Calculated properties

According to hybrid DFT (HSE06), Zr2PtNiSi2 in No. 160 has a calculated minimum vertical band gap of 1.728 eV and a hole eff. mass (directional harmonic avg.) of 0.673 m₀.
According to sX-LDA, CsMg3ZnPAs2 in No. 25 has a calculated bandgap of 1.4 eV.
According to hybrid DFT (HSE06), Ni3Ag3Ga2 in Pmmm has a density of states N(E) averaged over approximately EF ± 0.2 eV of 0.239 states/eV per atom, a Hill-averaged shear modulus GH of 51.66 GPa, an E_VRH of 137.1 GPa, a Hill-averaged Poisson ratio of 0.327, a longitudinal sound velocity vl (polycrystalline) of 4.598 km/s and a polycrystalline transverse sound velocity of 2.331 km/s.
At the DFT (r2SCAN) level, MnRhCoSi in F-43m (-1% biaxial strain in the (001) plane) shows a V/N of 12 Å³/atom.
At the r2SCAN+rVV10 level, C6H3Cl3 in C2/c (at 2 GPa) shows a V/N of 13 Å³/atom.
At the hybrid DFT (HSE06) level, SbGaO2Se in No. 99 (biaxial ε∥ = -1.5%, (001) plane) shows a V/N of 16 Å³/atom.
At the rMS-RPBEl level, IrTeBr in No. 12 (remark: doubtful: it includes the strain energy of another functional's geometry) shows a formation energy of -0.1 eV per atom.
At the PBEsol+DMFT level, Mo2ReS3Se3 in No. 8 shows a calculated bandgap of 0.0 eV.
At the hybrid DFT (HSE06) level, MgScIr4 in No. 216 (uniaxial strain ∥ [111]: -0.5%) shows a V/N of 16 Å³/atom.
According to DFT (PBEsol), LiZr4In in No. 65 has a frequency of the lowest Γ-point optical mode (negative values denote imaginary frequencies) of 96.15 cm⁻¹.
At the SOGGA level, NiCu8In5 in No. 38 shows a formation energy of 0.0 eV per atom.
According to DFT (r2SCAN), Fe6GeO8 in Fm-3m (at 6 GPa) has a total magnetic moment per atom of 0.8 μB per atom.
According to hybrid DFT (HSE06), TiVO4 in No. 109 (uniaxial strain ∥ [100]: -1%) has a largest atomic spin magnetic moment of 1.008 μB.
According to hybrid DFT (HSE06), ordered In0.75Ga0.25P0.75As0.25 in No. 8 has an onset of the high-absorption region (α ≥ 10/μm) of 2.512 eV, a reflectivity R(λ = 589 nm) of 31.23 %, an index of refraction n for 589 nm light of 3.520, a 589 nm extinction coefficient of 0.209, an index of refraction n for 193 nm light of 1.804 and a 193 nm extinction coefficient of 2.762.
Experiment gives PtGa (B20, P213) a band gap of 0 eV (a metal, no gap). According to hybrid DFT (HSE06), PtGa in R-3m has a calculated bandgap of 0.0 eV.
At the hybrid DFT (HSE06) level, Rb4NiO4 in No. 12 shows a largest atomic spin magnetic moment of 1.020 μB.
According to hybrid DFT (HSE06), TiPd4Ge3 in No. 139 has a second-order elastic constant C33 of 168.4 GPa, a second-order elastic constant C44 of 19.51 GPa, a Hill-averaged Poisson ratio of 0.424, a longitudinal sound velocity vl (polycrystalline) of 4.393 km/s, a polycrystalline transverse sound velocity of 1.597 km/s and a ΘD (elastic) of 217.5 K.
According to DFT-LDA, Ag2IrCl6 in No. 148 (remark: without LO-TO splitting) has a top zone-centre optical mode of 339 cm⁻¹.
At the DFT (r2SCAN) level, BaNbB4 in P6/mmm shows a second-order elastic constant C33 of 313.5 GPa, a second-order elastic constant C44 of 127.5 GPa, a Hill-averaged Poisson ratio of 0.153, a longitudinal sound velocity vl (polycrystalline) of 7.621 km/s, a polycrystalline transverse sound velocity of 4.878 km/s and a ΘD (elastic) of 698.5 K.
At the DFT (PBEsol) level, K2RuO2F4 in No. 12 (remark: doubtful: two programs disagree under PBEsol) shows a V/N of 14 Å³/atom.
At the DFT (r2SCAN) level, Mg2Al2MnS6 in No. 12 shows an effective mass of electrons of 0.59 m₀.
At the DFT-LDA level, ordered Al0.5Ga0.5Te in No. 8 (remark: doubtful: it includes the strain energy of another functional's geometry) shows a formation energy of -0.3 eV per atom.
At the DFT (r2SCAN) level, Nb5W4Co in No. 123 (biaxial ε∥ = +1.5%, (100) plane) (remark: not the ground state; doubtful) shows a density of states N(E) averaged over approximately EF ± 0.2 eV of 0.712 states/eV per atom, a strain energy Es of 9.305 meV per atom and a half-trace of the in-plane stress tensor (compression negative) of 5.729 GPa.
Experimentally, unstrained Ti2Sn (P63/mmc) has a volume of 17.81 Å³/atom (diffraction). According to r2SCAN+rVV10, Ti2Sn in No. 194 (uniaxial strain ∥ [11-20]: +1.5%) has a V/N of 18 Å³/atom.
According to rVV10, SnCl3F3Si in No. 12 has a V/N of 23 Å³/atom.
According to DFT (r2SCAN), SrTeO3 in P21/c (remark: doubtful) has a hole eff. mass (directional harmonic avg.) of 4.414 m₀.
According to hybrid DFT (HSE06), Al7P4Sb3 in R3 (-3% biaxial strain in the (11-20) plane) has a calculated minimum vertical band gap of 1.928 eV, a hole eff. mass (directional harmonic avg.) of 0.368 m₀, a strain energy Es of 20.88 meV per atom and a half-trace of the in-plane stress tensor (compression negative) of -4.737 GPa.
According to DFT (r2SCAN), Ag4ScGaB2S8 in No. 5 has a formation energy of -0.6 eV per atom.
At the r2SCAN+SOC level, Ti2Rh in No. 139 (at 7.5 gigapascals) shows a V/N of 15 Å³/atom.
According to rSCAN, Zr2GeP3 in No. 115 (remark: doubtful: it includes the strain energy of another functional's geometry) has a formation energy of -1.0 eV per atom.
At the DFT (PBEsol) level, Ba2HgMoO6 in No. 225 shows a Hill-averaged shear modulus GH of 33.20 GPa, an E_VRH of 91.62 GPa, a second-order elastic constant C11 of 177.5 GPa, a second-order elastic constant C12 of 102.0 GPa and a second-order elastic constant C44 of 30.47 GPa.
In experiments on Ba2GdNbO6 (I4/m), the volume is 15.33 Å³/atom (diffraction). According to TM, Ba2GdNbO6 (barium gadolinium niobate) in No. 225 has a V/N of 15 Å³/atom.